Q: What does PET-OMAD-S+D3(BJ) (machine-learned potential) give for orpiment (As2S3) (space group P21/c) (remark: doubtful: it relaxed to a cell whose proportions differ from the given one's by over 8%)?
A: The atomic volume is 20 Å³/atom.
Experiment gives it a volume of 23.14 Å³/atom (diffraction).

Task: estimate the DFT (PBEsol) result for Ga3BN4 (space group P-43m).
Answer: atomic volume 10 Å³/atom

Task: estimate the DFT (PBEsol) result for AsCa₄I₂P (space group P2/m).
Answer: atomic volume 29 Å³/atom

Task: estimate the rev-vdW-DF2 result for Pb₅Pt₆Sn (space group R32) (ε_biax = -1.5% in the (0001) plane).
Answer: atomic volume 22 Å³/atom

Task: estimate the DFT (PBEsol) result for Al₂GaN₃ (space group Immm).
Answer: atomic volume 9 Å³/atom

Q: What does rVV10 give for Si₄Ta₃Te₄Zr (space group I4mm)?
A: The atomic volume is 22 Å³/atom.

Q: What does r2SCAN meta-GGA give for Al₄Cu₂Pt (space group Cmmm)?
A: The atomic volume is 15 Å³/atom.

Q: What does DFT-LDA give for Lu2CS (space group P63/mmc)?
A: The atomic volume is 17 Å³/atom.

Q: What does PET-OMat-S (machine-learned potential) give for Ru₃Ta₂ (space group Fmmm)?
A: The atomic volume is 16 Å³/atom.

Q: What does DFT (PBEsol) give for BiLiO₆Sc₂ (space group R3)?
A: The atomic volume is 12 Å³/atom.

Task: estimate the MACE-MPA-0+D3(BJ) (machine-learned potential) result for F₄Pd (space group Fdd2) (ε_biax = +1.6% in the (001) plane).
Answer: atomic volume 14 Å³/atom
Measurements on unstrained F4Pd (Fdd2) find a volume of 12.57 Å³/atom (diffraction).

Task: estimate the N12 result for GaIn₄Pd (space group P4/mmm).
Answer: atomic volume 23 Å³/atom